Simulation summary

Calculations on nickel vanadium oxide (NiVO₄) [Imma] (biaxial ε_∥ = -2.4%, (001) plane) with r2SCAN yield a max. atomic spin moment m_s of 0.862 Bohr magnetons, a total energy per atom referenced to zero strain of 22.02 meV per atom and an avg. in-plane stress (+ = tension) of -15.14 GPa.

Calculations on intermetallic Ir₂Co₅ [R3̄m] (biaxial ε_∥ = +2.25%, (0001) plane) with PBEsol yield an atomic volume of 12.2 A^3/atom.

Calculations on Nb2Co2SiGe [P-4m2] (+2.4% uniaxial strain along [001]) with HSE06 yield an a-axis lattice constant of 3.936 Å, a c-axis length of 5.735 Å, a volumetric mass density of 7.560 g cm⁻³, a ⟨d_NN⟩ of 2.429 Å, a shortest Co–neighbor distance in the first coordination shell of 2.418 Å and a longest Co–neighbour distance in the first coordination sphere of 2.451 Å.

With vdW-DF-cx, we obtain for Ba₂CaB₆O₁₂ [R3̄] a directional harmonic mean hole mass ⟨1/m_h*⟩⁻¹ of 2.795 m₀.

Calculations on yttrium scandium indium nitride (Y₆ScInN₈) [P2/m] (+1.6% [100] uniaxial strain) with r2SCAN yield an electron band mass of 0.27 m₀.

Calculations on intermetallic Zr₄FeNi [I422] with HSE06 yield a density of states N(E) averaged over approximately E_F ± 0.2 eV of 0.708 states/eV per atom, a G_VRH of 20.63 GPa, a Hill Young's modulus E_H of 58.66 GPa, a C11 of 165.4 GPa, a C12 of 163.5 GPa and a C13 of 67.57 GPa.

Calculations on scandium palladium telluride (Sc₇Pd₂Te₂) [Imm2] with PBEsol yield a formation enthalpy of -0.81 eV atom⁻¹.

Calculations on yttrium hafnium nitride (Y₄HfN₅) [I4/m] with r2SCAN yield an atomic volume of 13.9 A^3/atom.

Calculations on magnesium silicide (Mg₂Si) [Fm3̄m] with r2SCAN (remark: without LO-TO splitting) yield a highest Γ-point phonon frequency of 286 1/cm. Experiment gives it a highest zone-centre phonon of 267 cm⁻¹ (at 300 K).

With r2SCAN, we obtain for Au3Ni4In2 [C2/m] (+1% biaxial strain in the (001) plane) an atomic volume of 15.0 A^3/atom.

With PBEsol, we obtain for Cs₂TeO₂F₄ [I4/mmm] a formation enthalpy of -2.15 eV atom⁻¹.

Calculations on C₁₀H₆Cl₂N₂S₂ [P1̄] (at 2 GPa) with HSE06+D3 yield a theoretical E_g^dir of 3.301 eV and a directional harmonic mean hole mass ⟨1/m_h*⟩⁻¹ of 4.259 m₀.

Calculations on rhombohedral double perovskite Ba₂BiTaO₆ ([11̄00], [0001] shear strain component = +2.4%) with r2SCAN yield a theoretical band gap E_g of 2.86 eV. Measurements on Ba2BiTaO6 (R-3) find a band gap of 3.2 eV (film, 40 nm, optical absorption).

With DD-r²SCANH, we obtain for aluminum selenide (AlSe₂) [P1] (lattice parameters set to GaSe₂ values) a theoretical E_g^dir of 2.355 eV.

With PBEsol, we obtain for intermetallic Ta₅Ni [P4/mmm] an atomic volume of 16.5 A^3/atom.

Calculations on α-Fe₂O₃ (at 10 GPa) with PBEsol yield a magnetization M of 0.40 μ_B/atom. In experiments on Fe2O3 (α (hematite), R-3c) at ambient pressure, the saturation moment per atom is 0.002 μB (in a saturating field, along perpendicular to [111], weak ferromagnetic moment of canted antiferromagnet).

With MACE-MPA-0 (machine-learned potential), we obtain for KSrSb [P63/mmc] (remark: without LO-TO splitting) a highest Γ-point phonon frequency of 145 1/cm.

Calculations on intermetallic Hf₅Cr [Cmmm] with LAK (remark: doubtful: it includes the strain energy of another functional's geometry) yield a formation enthalpy of 0.22 eV atom⁻¹.

With HSE06, we obtain for La2FeGe4 [Amm2] a magnetization M of 0.41 μ_B/atom.

Calculations on intermetallic Sc₂Au₂Zn₃ [C2/m] with PET-OMAD-S (machine-learned potential) yield a lowest zone-center optical phonon frequency (negative if imaginary) of 63.01 1/cm.

With PBE, we obtain for cesium rubidium cobalt arsenide (CsRbCoAs₂) [Cmcm] an atomic volume of 32.4 A^3/atom.

With BLYP, we obtain for copper mercury tin telluride (Cu₂HgSnTe₄) [C2] an atomic volume of 33.3 A^3/atom.

With optPBE-vdW, we obtain for barium titanium ruthenium oxide (BaTiRuO₆) [P3̄1c] (remark: doubtful: it includes the strain energy of another functional's geometry) an energy relative to the P312 ordering of -0.140 meV per atom.

Calculations on As₄S₃Te₃ [Cm] with rev-vdW-DF2 yield a mean As-site bond distance (CN = 6) of 2.809 Å.

With r²SCANh, we obtain for C12H12N2Te2 [P-1] (+1.5% uniaxial strain along [001]) a theoretical E_g^dir of 2.132 eV.

Calculations on CF₄ [C2/c] (at 4 GPa) with vdW-DF-C09 yield an atomic volume of 9.8 A^3/atom. When CF4 (C2/c) at ambient pressure is measured, the volume is 13.32 Å³/atom (diffraction).

With PBEsol, we obtain for intermetallic LaCo₂Zn₂ [I4/mmm] a C33 of 169.7 GPa, a C44 of 36.31 GPa, a Poisson's ratio from the Hill-averaged bulk and shear moduli of 0.364, a longitudinal sound speed in the polycrystalline material of 4.366 km s⁻¹, a polycrystalline transverse sound velocity of 2.019 km s⁻¹ and a Θ_D (elastic) of 267.5 K.

With MACE-MPA-0 (machine-learned potential), we obtain for Ga₄NP₃ [P3m1] (-1% [11̄00] uniaxial strain) an atomic volume of 18.5 A^3/atom.

Calculations on rhombohedral BiAlO3 [R3c] (+2% biaxial strain in the (10-10) plane, other dimensions held) with HSE06 (remark: doubtful: two programs disagree under PBEsol) yield a total energy per atom referenced to zero strain of 6.705 meV per atom.

Calculations on BeHgZn2Se4 [R3m] with PBEsol yield a theoretical E_g^dir of 0.354 eV.

Calculations on LuSiO [R3̄m] with PBEsol (remark: doubtful) yield an electron band mass of 0.73 m₀.

With PBEsol+DMFT, we obtain for NbPt₄SSe₉ [P3m1] a theoretical band gap E_g of 0.00 eV.